Computed values

[GGA-PBEsol] rhombohedral ordered GeS0.4Se0.6 (R-3m, No. 166): Voigt–Reuss–Hill shear modulus = 50.37 GPa, polycrystalline Young's modulus (Hill) = 121.3 GPa, single-crystal elastic constant C11 = 131.5 GPa, single-crystal elastic constant C12 = 28.05 GPa, single-crystal elastic constant C13 = 45.86 GPa, single-crystal elastic constant C33 = 112.1 GPa
[HSE06+D3] rhombohedral Cu2GeCl6 (R-3, No. 148): mass per unit volume = 3.433 g/cc, mean distance to the closest neighbouring atom = 2.262 angstrom, cell parameter a = 6.248 angstrom, cell parameter along the c axis = 17.70 angstrom, ⟨d⟩ from the Ge site to its 6 NNs = 2.315 angstrom
[r²SCAN] rock-salt ScN (Fm-3m), -3% biaxial strain in the (110) plane (remark: without LO-TO splitting): highest Γ-point phonon frequency = 397 cm⁻¹ [measured: ScN (Fm-3m): highest zone-centre phonon = 340.7 cm⁻¹ (film, spectroscopic ellipsometry)]
[GGA-PBEsol] monoclinic Cs3Rb3Cl2Br4 (C2, No. 5) (remark: doubtful): harmonic mean of the directional hole effective masses = 1.720 m₀
[r²SCAN] trigonal Al3PAsSb (P3m1, No. 156), +1.6% biaxial strain in the (11-20) plane: atomic volume = 24.7 Å³/atom
[BEEF-vdW] orthorhombic SbAsOS2 (Cmc21, No. 36) (remark: doubtful: it relaxed to a cell whose proportions differ from the given one's by over 8%): atomic volume = 23.6 Å³/atom
[GGA-PBEsol] hexagonal BaZrAs2 (P63/mmc, No. 194): single-crystal elastic constant C33 = 128.1 GPa, single-crystal elastic constant C44 = 57.98 GPa, Poisson's ratio from the Hill-averaged bulk and shear moduli = 0.268, polycrystalline longitudinal elastic wave velocity v_l = 4.412 km/s, isotropic aggregate V_S = 2.482 km/s, θ_D^el = 278.9 K
[LC-ωPBE] rutile TiO2 (P42/mnm), +1.8% shear strain between [110] and [001]: calculated E_gap = 8.77 eV [measured: unstrained TiO2 (rutile, P42/mnm): band gap = 3.0 eV]